Computed values

When Bi4Te3 [#12] is calculated with PET-OMAD-S+D3(BJ) (machine-learned potential), the cell volume per atom is 31.7 Å3/atom. In experiments on Bi4Te3 (R-3m), the volume is 34.22 Å³/atom (diffraction).

When W3S4Se2 [#8] is calculated with MACE-MPA-0+D3(BJ) (machine-learned potential), the cell volume per atom is 18.8 Å3/atom.

We ran r2SCAN+rVV10 on B2 AlIr and found that its cell volume per atom is 13.4 Å3/atom.

We ran PET-OMat-S (machine-learned potential) on beta-lithium orthophosphate and found that its cell volume per atom is 9.9 Å3/atom. When Li3PO4 (Pmn21) is measured, the volume is 9.72 Å³/atom (diffraction).

We ran PBEsol on Ag4Zn2Si2S5O3 [P1] and found that its cell volume per atom is 17.3 Å3/atom.

We ran optB88-vdW on WNbS4 [#1] and found that its cell volume per atom is 18.8 Å3/atom.

We ran SevenNet-l3i5 (machine-learned potential) on GaIn3O6 [#146] and found that its cell volume per atom is 12.4 Å3/atom.

We ran MACE-MPA-0 (machine-learned potential) on MoW2 [#69] and found that its cell volume per atom is 15.9 Å3/atom.

When normal spinel Mg2SnO4 [Fd-3m] is calculated with PBEsol, the cell volume per atom is 11.3 Å3/atom.

We ran PET-OMat-S (machine-learned potential) on Ge2SnSi3N8 [#8] and found that its cell volume per atom is 9.9 Å3/atom.

When SnGe2Te2Se [#1] is calculated with SevenNet-l3i5 (machine-learned potential), the cell volume per atom is 28.8 Å3/atom.

When FeB-type titanium monosilicide [#62] is calculated with PET-OMat-S (machine-learned potential), the cell volume per atom is 14.9 Å3/atom.

We ran PBEsol on GeO2 [P63/mmc] and found that its cell volume per atom is 20.8 Å3/atom. As measured, GeO2 (P42/mnm) has a volume of 9.26 Å³/atom (diffraction).

When SnCdI2Br2 [#12] is calculated with LDA, the cell volume per atom is 33.5 Å3/atom.

We ran PET-OMat-S (machine-learned potential) on spinel cadmium aluminum sulfide and found that its cell volume per atom is 19.9 Å3/atom. In the lab, CdAl2S4 (I-4) shows a volume of 22.82 Å³/atom (diffraction).

When SnSiGe2 [#160] is calculated with PET-OMAD-S (machine-learned potential), the cell volume per atom is 24.7 Å3/atom.

We ran PBEsol on θ-aluminum(III) oxide and found that its cell volume per atom is 9.4 Å3/atom. When it is measured, the volume is 9.37 Å³/atom (diffraction).

We ran PBE+D3(BJ) on CdBrI [#156] and found that its cell volume per atom is 32.2 Å3/atom.

We ran PBE on NbTaHfTiO8 [#2] and found that its cell volume per atom is 12.0 Å3/atom.

When GaInAs2 [#156] is calculated with PET-OMat-S (machine-learned potential), the cell volume per atom is 26.8 Å3/atom.

When Ag2Li7N3 [#166] is calculated with PET-MAD-S 1.6 (machine-learned potential), the cell volume per atom is 11.6 Å3/atom.

We ran PBE+U on TiBa3O5 [#140] and found that its cell volume per atom is 18.3 Å3/atom.

We ran PET-OMat-S (machine-learned potential) on GaAlPSb [#6] and found that its cell volume per atom is 25.3 Å3/atom.

When GeBi2Te4 [#119] is calculated with r2SCAN, the cell volume per atom is 33.6 Å3/atom. In the lab, GeBi2Te4 (R-3m) shows a volume of 29.61 Å³/atom (diffraction).

We ran PET-OMat-S (machine-learned potential) on AlCoMnSi [#216] and found that its cell volume per atom is 11.2 Å3/atom.

We ran PBEsol on Al4In4AsN7 [#156] and found that its cell volume per atom is 14.2 Å3/atom.

We ran PBE on Ga5AlSb2As4 [P1] and found that its cell volume per atom is 25.7 Å3/atom.

We ran PBE+D4 on zinc-blende aluminum monophosphide and found that its cell volume per atom is 20.3 Å3/atom.

When BiRu3Hf3As2 [#143] is calculated with PBE, the cell volume per atom is 17.9 Å3/atom.

When Co6IrPd3 [#6] is calculated with SevenNet-0 (machine-learned potential), the cell volume per atom is 12.9 Å3/atom.

We ran PET-MAD-S 1.6 (machine-learned potential) on rock-salt lead monotelluride [#225] and found that its cell volume per atom is 35.2 Å3/atom. In the lab, it shows a volume of 33.60 Å³/atom (diffraction).

We ran PBE on PdRb2C2 [#164] and found that its cell volume per atom is 27.4 Å3/atom. When PdRb2C2 (P-3m1) is measured, the volume is 26.30 Å³/atom (diffraction).